Crystal	Symmetry	Case	Functional	Remark	Result	experiment
Mg2Cd2Se3Te	C2	-	r2SCAN	-	lattice parameter along the a axis 13.73 Å; lattice constant b 6.152 Å; cell parameter along the c axis 6.151 Å; density ρ 4.552 g/cm^3; ⟨dNN⟩ 2.620 Å; lattice parameter β (conventional cell) 116.4 °	-
ordered Cd0.8Zn0.2Se0.6S0.2Te0.2	C2	ordered, space group Imm2, 20% unlike pairs	HSE06	-	lattice parameter along the a axis 6.076 Å; lattice constant b 30.53 Å; cell parameter along the c axis 4.296 Å; density ρ 5.373 g/cm^3; ⟨dNN⟩ 2.602 Å	-
GaPd2Mn	Fm-3m	-	PBEsol	-	lattice parameter along the a axis 6.104 Å; density ρ 9.858 g/cm^3; ⟨dNN⟩ 2.643 Å	a = 6.18 Å (L2_1)
NbAu3S2Se2	Cmm2	-	PBEsol	doubtful	lattice parameter along the a axis 8.190 Å; lattice constant b 8.527 Å	-
ordered AsGaS1.5Te1.5	R3m	-1% isotropic strain within the (0001) plane	r2SCAN+rVV10	-	lattice parameter along the a axis 3.742 Å; cell parameter along the c axis 57.11 Å; density ρ 5.527 g/cm^3; ⟨dNN⟩ 2.634 Å; shortest S nearest-neighbour distance 2.432 Å; longest center-to-vertex distance in the S coordination polyhedron 2.786 Å	-
Sn8AuPt3	R-3	at 3 GPa	r2SCAN	-	lattice parameter along the a axis 9.241 Å; cell parameter along the c axis 11.30 Å; density ρ 10.33 g/cm^3; ⟨dNN⟩ 2.672 Å; shortest Pt nearest-neighbour distance 2.654 Å; longest center-to-vertex distance in the Pt coordination polyhedron 2.698 Å	-
FeIr3	Cmcm	-1% isotropic strain within the (001) plane	PBEsol	-	lattice parameter along the a axis 5.326 Å; lattice constant b 9.204 Å; cell parameter along the c axis 4.305 Å; density ρ 19.91 g/cm^3; ⟨dNN⟩ 2.618 Å; shortest Ir nearest-neighbour distance 2.614 Å	unstrained FeIr3 (chengdeite, Pm-3m): density = 19.3 g/cm³ (X-ray density)
C4H4N2O3	P-1	at 3 GPa	HSE06+D3	-	lattice parameter along the a axis 4.391 Å; lattice constant b 6.871 Å; cell parameter along the c axis 6.924 Å; density ρ 2.051 g/cm^3; ⟨dNN⟩ 1.121 Å; shortest N nearest-neighbour distance 1.034 Å	C4H4N2O3 (P-1): a = 4.62, b = 7.049, c = 7.345 Å (single crystal, 150 K, single-crystal X-ray diffraction, on the paper's own axes)
Sn3Ge7	I-4m2	-	r2SCAN	-	lattice parameter along the a axis 4.198 Å; cell parameter along the c axis 29.93 Å; density ρ 5.444 g/cm^3; ⟨dNN⟩ 2.556 Å	-
PbHg2Te3	P-3m1	at 3 GPa	r2SCAN	-	lattice parameter along the a axis 4.336 Å; cell parameter along the c axis 10.55 Å; density ρ 9.578 g/cm^3; ⟨dNN⟩ 3.037 Å; shortest Te nearest-neighbour distance 3.003 Å; longest center-to-vertex distance in the Te coordination polyhedron 3.144 Å	-
GaCuSi2O6	R3	at 10 GPa	HSE06	-	lattice parameter along the a axis 4.693 Å; cell parameter along the c axis 13.39 Å; density ρ 5.566 g/cm^3; ⟨dNN⟩ 1.785 Å; shortest Ga nearest-neighbour distance 1.915 Å; longest center-to-vertex distance in the Ga coordination polyhedron 2.087 Å	-
MoTa2Se4Te2	P3m1	-	r2SCAN+rVV10	-	lattice parameter along the a axis 3.474 Å; cell parameter along the c axis 20.72 Å; density ρ 7.890 g/cm^3; ⟨dNN⟩ 2.636 Å	-
rhombohedral AlBiO3	-	uniaxial strain ∥ [11-20]: -2.4%	HSE06	-	lattice parameter along the a axis 5.392 Å; cell parameter along the c axis 13.40 Å; density ρ 8.559 g/cm^3; ⟨dNN⟩ 1.932 Å; shortest O nearest-neighbour distance 1.853 Å; longest center-to-vertex distance in the O coordination polyhedron 2.072 Å	unstrained AlBiO3 (R3c): a = 5.375, c = 13.391 Å (powder); unstrained AlBiO3 (perovskite, R3c): density = 8.201 g/cm³ (from unit-cell volume)
Si4GeSn3	P3m1	-0.8% biaxial strain in the (0001) plane	r2SCAN	-	lattice parameter along the a axis 4.133 Å; cell parameter along the c axis 13.71 Å; density ρ 4.431 g/cm^3; ⟨dNN⟩ 2.496 Å; shortest Ge nearest-neighbour distance 2.497 Å; longest center-to-vertex distance in the Ge coordination polyhedron 2.668 Å	-
BiCaSe2Br	C2/m	-1.5% isotropic strain within the (001) plane	r2SCAN	-	lattice parameter along the a axis 13.73 Å; lattice constant b 4.114 Å; cell parameter along the c axis 10.66 Å; density ρ 5.375 g/cm^3; ⟨dNN⟩ 2.808 Å; shortest Se nearest-neighbour distance 2.730 Å	-
SnPtCd2	Cmc21	uniaxial strain ∥ [001]: +1%	r2SCAN	-	lattice parameter along the a axis 3.964 Å; lattice constant b 9.817 Å; cell parameter along the c axis 8.666 Å; density ρ 10.61 g/cm^3; ⟨dNN⟩ 2.777 Å; shortest Cd nearest-neighbour distance 2.816 Å	-
Y6Si2PTe3	C2/m	-	r2SCAN	-	lattice parameter along the a axis 18.62 Å; lattice constant b 4.201 Å; cell parameter along the c axis 8.572 Å; density ρ 5.142 g/cm^3; ⟨dNN⟩ 2.926 Å; lattice parameter β (conventional cell) 104.9 °	-
MgMnPd6	I4mm	-	r2SCAN	-	lattice parameter along the a axis 3.921 Å; cell parameter along the c axis 15.70 Å; density ρ 9.878 g/cm^3; ⟨dNN⟩ 2.754 Å	-
SrAs2Se3S	P1	ordered, space group P1, 36% unlike pairs	r2SCAN	-	lattice parameter along the a axis 5.941 Å; lattice constant b 6.049 Å; cell parameter along the c axis 6.211 Å; density ρ 4.109 g/cm^3; ⟨dNN⟩ 2.424 Å	-
AgPt6Sc	P4/mmm	-	r2SCAN	-	lattice parameter along the a axis 3.965 Å; cell parameter along the c axis 7.995 Å; density ρ 17.48 g/cm^3; ⟨dNN⟩ 2.801 Å; shortest Sc nearest-neighbour distance 2.800 Å; longest center-to-vertex distance in the Sc coordination polyhedron 2.804 Å	-
Sn2Pb2MgTe5	R3m	-	PBEsol	-	lattice parameter along the a axis 4.446 Å; cell parameter along the c axis 54.40 Å; density ρ 7.030 g/cm^3; ⟨dNN⟩ 3.110 Å	-
C14H12N2S4	P-1	at 2 GPa	rVV10	-	lattice parameter along the a axis 4.250 Å; lattice constant b 8.670 Å; cell parameter along the c axis 9.062 Å; density ρ 1.731 g/cm^3; ⟨dNN⟩ 1.204 Å; shortest C nearest-neighbour distance 1.084 Å	-
HfRuBr6	P-31m	-	r2SCAN+rVV10	doubtful: two programs disagree under rev-vdW-DF2	lattice parameter along the a axis 6.589 Å	-
Al5Mn2V	I4/mmm	-	PBEsol	-	lattice parameter along the a axis 3.814 Å; cell parameter along the c axis 14.96 Å; density ρ 4.513 g/cm^3; ⟨dNN⟩ 2.570 Å	-